First-principles data

Within PBEsol, ordered KAgSe0.5Te0.5 in P-6m2 is found to have an arithmetic mean of the Voigt and Reuss shear moduli of 15.99 GPa, an aggregate Young's modulus Y (VRH) of 40.56 GPa, an elastic stiffness constant C11 of 82.22 GPa, an elastic stiffness constant C12 of 42.11 GPa, an elastic stiffness constant C13 of 12.00 GPa and an elastic stiffness constant C33 of 25.39 GPa.
Ba2Zn2O2SeTe in P3m1 was studied in PBEsol (remark: doubtful), where its direction-averaged optical dielectric constant equals 5.974, its average lattice thermal conductivity at 300 K equals 3.077 W m⁻¹ K⁻¹, its in-plane (⊥ c) lattice thermal conductivity at 300 K equals 3.751 W m⁻¹ K⁻¹, its lattice thermal conductivity κL along c at 300 K equals 1.730 W m⁻¹ K⁻¹, its mean phonon thermal conductivity κph at 300 K, excluding phonon-isotope scattering equals 3.111 W m⁻¹ K⁻¹ and its long-wavelength index of refraction (isotropic average) equals 2.444.
Within PBEsol, Zr3AlC in Pm-3m is found to have a mean atomic volume of 18.0 Å³/atom.
NbMo2Al9 in Fmmm was studied in SCAN, where its near-Fermi-level density of states (DOS, window half-width ≈ 0.4 eV) equals 0.394 states/eV per atom.
Na2ScInBr6 in R3 was studied in PBEsol, where its static k value equals 11.1.
Li2YAlSeS3 in Pm (on the lattice of Li2YScSeS3) was studied in M06-HF, where its computed bandgap equals 6.77 eV.
KAlS2 in I-42d was studied in PBEsol, where its elastic stiffness constant C33 equals 27.93 GPa, its elastic stiffness constant C44 equals 17.85 GPa, its Voigt-Reuss-Hill Poisson ratio ν_VRH equals 0.345, its polycrystalline longitudinal elastic wave velocity vl equals 4.682 km s⁻¹, its transverse wave speed cT in a polycrystalline solid equals 2.275 km s⁻¹ and its Debye characteristic temperature from elastic data equals 261.6 K.
Sn5Ge2Si3 in Imm2 was studied in MACE-MPA-0 (machine-learned potential), where its softest optical mode frequency at q = 0 (negative if unstable) equals 27.24 cm⁻¹.
Within EAM (force field), ZrNiCuAl in P63mc is found to have an elastic stiffness constant C44 of 29.34 GPa, a Voigt-Reuss-Hill Poisson ratio ν_VRH of 0.392, a polycrystalline longitudinal elastic wave velocity vl of 4.651 km s⁻¹, a transverse wave speed cT in a polycrystalline solid of 1.963 km s⁻¹ and a Debye characteristic temperature from elastic data of 264.9 K.
Within HISS, ZrPt2S5Se in P3m1 is found to have a computed smallest direct gap of 2.037 eV.
Within vdW-DF, Sr2AgAuO4 in C2/m is found to have a mean atomic volume of 16.8 Å³/atom.
NaLi5O6 in Cm was studied in HSE06, where its computed bandgap equals 4.91 eV.
Within Stillinger-Weber (force field), ordered Hg0.5Zn0.5Se in P3m1 (on the lattice of HgZnS2) is found to have a softest optical mode frequency at q = 0 (negative if unstable) of 37.22 cm⁻¹.
Rh3Cu2In in P4/mmm (on the lattice of Rh3Zn2In) was studied in HSE12s, where its computed bandgap equals 0.00 eV.
Ba2SrWO6 in Fm-3m was studied in r2SCAN, where its volumetric mass density equals 6.680 g/cm^3, its nearest-neighbor distance averaged over all atoms equals 2.194 Å, its a-axis lattice constant equals 8.611 Å and its average distance from the W site to its 6 nearest neighbors equals 1.921 Å.
La2P in I41/amd was studied in r2SCAN, where its 300 K lattice-scattering resistivity in the basal plane equals 61.30 μΩ-cm, its c-axis resistivity due to electron-phonon scattering at 300 K equals 75.45 μΩ-cm, its electron-phonon mass enhancement parameter λ equals 0.530 and its mean free path le of conduction electrons at 300 K equals 2.967 nm.
Within PBEsol, LaIr2B2N in I4/mmm (+1.6% uniaxial strain along [001]) is found to have a mean atomic volume of 12.6 Å³/atom.
MgCd2Se2Te in Cmc21 was studied in PET-OMat-S (machine-learned potential), where its mean atomic volume equals 30.8 Å³/atom.
Within PET-OMat-S (machine-learned potential), Cu3In2FeS6 in C2 (remark: not the ground state) is found to have an arithmetic mean of the Voigt and Reuss shear moduli of 24.64 GPa, an aggregate Young's modulus Y (VRH) of 66.18 GPa, a highest zone-center phonon frequency of the computed cell of 325.8 cm⁻¹, a ΔH_mix relative to CuInS2 (P-4m2) and CuFeS2 (P-4m2) of -3.678 meV atom⁻¹, a Voigt-Reuss-Hill Poisson ratio ν_VRH of 0.343 and a polycrystalline longitudinal elastic wave velocity vl of 4.786 km s⁻¹.
Within HSE06, AgGaTe2O8 in C2/m (on the lattice of AgInTe2O8) (remark: without LO-TO splitting) is found to have a maximum zone-center phonon frequency (no LO-TO splitting) of 866 cm⁻¹.
Within GLLB-SC, BaSrZnP2 in Cmc21 is found to have a computed bandgap of 1.63 eV.
Within HISS, Sr2Ru2NiIrAs4 in C222 (-3.6% biaxial strain in the (010) plane) is found to have a mean atomic volume of 18.7 Å³/atom.
Within r2SCAN, lead diselenide in I4/mcm is found to have an a-axis lattice constant of 6.478 Å, a length of lattice vector c of 7.799 Å, a volumetric mass density of 7.410 g/cm^3, a nearest-neighbor distance averaged over all atoms of 2.653 Å and a mean nearest-neighbour (NN) separation for selenium of 2.377 Å. When PbSe2 (I4/mcm) is measured, a = 6.427, c = 7.703 Å (powder X-ray diffraction).
Within MACE-MPA-0 (machine-learned potential), Cd3Be2S4Se in R3m is found to have an elastic stiffness constant C44 of 11.52 GPa, a Voigt-Reuss-Hill Poisson ratio ν_VRH of 0.371, a polycrystalline longitudinal elastic wave velocity vl of 4.345 km s⁻¹, a transverse wave speed cT in a polycrystalline solid of 1.965 km s⁻¹ and a Debye characteristic temperature from elastic data of 236.1 K.
Within HSE12s+SOC, ordered Zr0.5Ti0.5CoCuIn in P-4m2 (-1.6% biaxial strain in the (110) plane) is found to have a computed bandgap of 0.00 eV.
Within PBEsol, PbBiF5 in C2/c is found to have a mean atomic volume of 20.9 Å³/atom.
Within TASK, NaFeI4 in I-4 is found to have a magnetization M of 0.00 Bohr magnetons per atom.
copper scandium oxide in C2/m was studied in LDA, where its mean atomic volume equals 12.1 Å³/atom. When CuScO2 (P63/mmc) is measured, the volume is 12.78 Å³/atom (200 K, diffraction).
Within PET-OMAD-S (machine-learned potential), Hf2Ta2C3N in Pmmm is found to have an arithmetic mean of the Voigt and Reuss shear moduli of 164.9 GPa, an aggregate Young's modulus Y (VRH) of 410.1 GPa, a Voigt-Reuss-Hill Poisson ratio ν_VRH of 0.243, a polycrystalline longitudinal elastic wave velocity vl of 5.891 km s⁻¹, a transverse wave speed cT in a polycrystalline solid of 3.433 km s⁻¹ and a Debye characteristic temperature from elastic data of 503.7 K.
ScRhGa in P-6m2 was studied in PBEsol, where its bulk modulus B equals 133 GPa.
Within HSEsol, TaSi2C3 in P3m1 (+2% uniaxial strain along [0001]) is found to have a softest optical mode frequency at q = 0 (negative if unstable) of 58.56 cm⁻¹.
AcCuF6 in C2/m (at 10 GPa) was studied in LDA, where its magnetization M equals 0.00 Bohr magnetons per atom.